Calculated properties

Within DFT-r2SCAN, ZrFe2O5 (Cmcm) is found to have a net magnetic moment of 0.00 μB/atom.

Within PBE+U, Mg2Co2ZnO5 (P1) is found to have a net magnetic moment of 0.00 μB/atom.

CoFeMn (I4mm) was studied in DFT-PBEsol, where its net magnetic moment equals 2.12 μB/atom.

Within LAK, RuHfSr2O6 (C2/m) is found to have a net magnetic moment of 0.20 μB/atom.

SmSbTe (P4/nmm) ((110) in-plane biaxial strain of +2%) was studied in DFT-PBE, where its net magnetic moment equals 1.81 μB/atom.

Mn4Ni3CaO12 (Im-3) was studied in PBE+U, where its net magnetic moment equals 0.30 μB/atom.

Within DFT-r2SCAN, Mn3Li4O8 (R-3m) is found to have a net magnetic moment of 0.60 μB/atom.

Within DFT-PBE, Ni (remark: doubtful) is found to have a net magnetic moment of 0.59 μB/atom. Experimentally, Ni (Fm-3m) has a saturation moment per atom of 0.6 μB (bulk value).

Rh4Gd4Si3 (C2/c) was studied in PBE+U, where its net magnetic moment equals 2.61 μB/atom.

Within HSEsol, Mn2CdO4 (Fddd) is found to have a net magnetic moment of 0.00 μB/atom.

Within DFT-PBE, PdCoFe (P3m1) is found to have a net magnetic moment of 1.61 μB/atom.

AgCo (P-6m2) (moments aligned ferromagnetically) was studied in SCAN, where its net magnetic moment equals 0.92 μB/atom.

FeI2 (P-3m1) (+2% uniaxial strain along [11-20]) was studied in LDA (VWN), where its net magnetic moment equals 0.00 μB/atom.

Within DFT-PBE, Sn2Hg3Fe2 (Pnma) is found to have a net magnetic moment of 0.00 μB/atom.

NiAg (P4/mmm) (+2.4% [001] uniaxial strain) was studied in DFT-PBEsol, where its net magnetic moment equals 0.13 μB/atom.

Within DFT-r2SCAN, NiPdCoFe (Pmmm) is found to have a net magnetic moment of 1.46 μB/atom. As measured, Fe0.25Co0.25Ni0.25Pd0.25 (alloy, Fm-3m) has a saturation moment per atom of 1.458 μB (50 K, isothermal magnetization curve).

Within DFT-PBEsol, CoNi3 (R-3m) (-1% uniaxial strain along [0001]) is found to have a net magnetic moment of 0.88 μB/atom. When unstrained CoNi3 (alloy, Fm-3m) is measured, the saturation moment per atom is 0.9625 μB (magnetic induction).

Within PBE+D3(BJ), VSSe (P6_3mc) (keeping the SnSSe lattice) is found to have a net magnetic moment of 0.35 μB/atom.

Within DFT-PBEsol, Cr3Hf2ZrN6 (Amm2) (at 12 GPa) is found to have a net magnetic moment of 0.62 μB/atom.

Within DFT-PBE, CoRu (P-3m1) is found to have a net magnetic moment of 0.69 μB/atom.

Within DFT-HSE06, FeOCl (P2/c) is found to have a net magnetic moment of 0.00 μB/atom.

Within DFT-r2SCAN, Co2Ir (I4/mcm) is found to have a net magnetic moment of 1.56 μB/atom.

Co3NbLi4O8 (R-3m) was studied in DFT-PBE, where its net magnetic moment equals 0.62 μB/atom.

Within DFT-PBE, Fe2ScLiO4 (P4/mmm) (at a pressure of 6 GPa) is found to have a net magnetic moment of 0.66 μB/atom.

Within PBE+U, Sr2MgMn2F10 (C2/m) is found to have a net magnetic moment of 0.00 μB/atom.

Within DFT-PBEsol, Al3Mn6TaAs3 (P-6m2) ((0001) in-plane biaxial strain of -1.2%) is found to have a net magnetic moment of 0.86 μB/atom.

Within DFT-PBEsol, ErCoAuB2 (I-4m2) (on the lattice of ErCoCuB2) is found to have a net magnetic moment of 0.54 μB/atom.

Within DFT-PBEsol, Sn3Co2Fe (Cmmm) (+1% axial strain along [100] at fixed cross-section) is found to have a net magnetic moment of 0.27 μB/atom.

MnZrSr2O6 (P4/mmm) was studied in WC (remark: not the ground state), where its net magnetic moment equals 0.30 μB/atom.

Within PBE+U, shandite-type Sn2Co3S2 (moments aligned ferromagnetically) is found to have a net magnetic moment of 0.61 μB/atom. As measured, Sn2Co3S2 (shandite, R-3m) has a saturation moment per atom of 0.13 μB.

Within DFT-PBE, BaLaRu2O6 (Fm-3m) is found to have a net magnetic moment of 0.31 μB/atom.

Fe2KRbF8 (Pmmn) was studied in DFT-r2SCAN, where its net magnetic moment equals 0.00 μB/atom.